Calculated properties

| compound | space group | system | functional | remark | computed band gap [eV] | experiment |
|---|---|---|---|---|---|---|
| Mg₂CdO₃ | Immm | - | HSE06@PBE | - | 3.22 | - |
| In₂VCS | P-6m2 | - | r2SCAN | - | 0.00 | - |
| TaNb₂N₃ | Immm | - | SCAN | - | 0.00 | - |
| BaAlSiH | P3m1 | - | HSE06@PBE | - | 1.12 | - |
| PdNiSi₂ | P2₁/m | +1% equibiaxial strain in (001), other strain components zero | PBEsol | - | 0.00 | - |
| Al₄SeS₃ | P3m1 | - | revPBE+D3(BJ) | - | 1.17 | - |
| MgZn₃Te₄ | I-42m | [110] axis strained uniaxially by -0.8% | HSE06@PBE | - | 2.30 | unstrained MgZn3Te4 (alloy, F-43m): band gap = 2.4 eV (UV-vis-NIR transmittance) |
| B₂NP | R3m | biaxial ε∥ = +1%, (0001) plane | B3LYP | - | 2.07 | - |
| InGaSe2 | - | sheet | HSE06 | - | 2.59 | - |
| NbSi₅C₃Ge₃ | P3m1 | biaxial ε∥ = +1.2%, (0001) plane | PBEsol | - | 0.00 | - |
| AlGa₃O₆ | R3 | - | PBE+D3 | - | 3.30 | Al0.5Ga1.5O3 (alloy, monoclinic beta, C2/m): band gap = 5.15 eV (film, XPS energy loss onset) |
| 2H-SiC | P63mc | - | PBEsol | - | 2.12 | band gap = 3.2 eV (2H) |
| FePtGe₂ | P2₁ | - | PBE | - | 0.00 | - |
| TaVO₅ | P2₁/m | in the TaNbO₅ lattice | PBEsol | - | 1.07 | - |
| Cd₂SnGeO₆ | R3 | in the Zn₂SnGeO₆ lattice | PBE | - | 1.31 | - |
| Ga₅P₂As₂Sb | Imm2 | in the Al₅P₂As₂Sb lattice | HSE06+D3(BJ) | - | 1.23 | - |
| ZnSiN₂ | P3m1 | - | HSEsol | - | 2.01 | - |
| SrCu₂O₃ | Cmmm | under an applied pressure of 4.5 GPa | PBEsol | - | 0.00 | - |
| ZrHfO₄ | P-4m2 | - | HSE06@PBE | - | 6.27 | - |
| Gd₂O₃ | P6/mmm | - | HSE06 | - | 2.97 | Gd2O3 (Ia-3): band gap = 5.5 eV |
| tetragonal PbTiO₃ | - | - | PW91 | - | 1.95 | - |
| GeSiO₄ | C2 | [001] axis strained uniaxially by -4.5% | HSE06@PBE | - | 6.22 | - |
| K₂Zn₃P₂I₂ | Ima2 | - | PBE0@PBE | - | 3.78 | - |
| Mo₃ReS₈ | P-6m2 | biaxial ε∥ = -1.2%, (0001) plane | rev-vdW-DF2 | - | 0.00 | - |
| YPbPI2 | P-6m2 | - | LDA | - | 0.55 | - |
| ScAlTe₂H₂ | Pmm2 | - | PBEsol | - | 0.00 | - |
| CdZnSc₄O₈ | F-43m | under an applied pressure of 20 GPa | LDA | - | 3.23 | - |
| SnGe₃Si₁₂ | Cm | biaxial ε∥ = +1.6%, (100) plane | HSE06@PBE | doubtful: the step to a band edge, which was taken from another method's bands, may not hold here | 0.81 | - |
| NaLiNb2O6 | R3 | +1.5% biaxial strain in the (0001) plane | MS2 | - | 3.41 | - |
| InGa₃Se₃S | P3m1 | [0001] axis strained uniaxially by +1.5% | LDA | - | 0.88 | - |
| HfSi₂O₆ | C222 | +3.6% shear, axes [100] and [001] | HSE06@PBE | - | 6.68 | - |
| Sr₂Hg₂CTe | P-6 | - | SCAN | - | 0.00 | - |